How well do first-principles methods describe Ba5Yb8Zn4O21 (I4/m)?

Volume
- calculated, HSE06: 13.82 Å³/atom
- calculated, r2SCAN: 13.79 Å³/atom
- experiment: 13.84 Å³/atom (diffraction)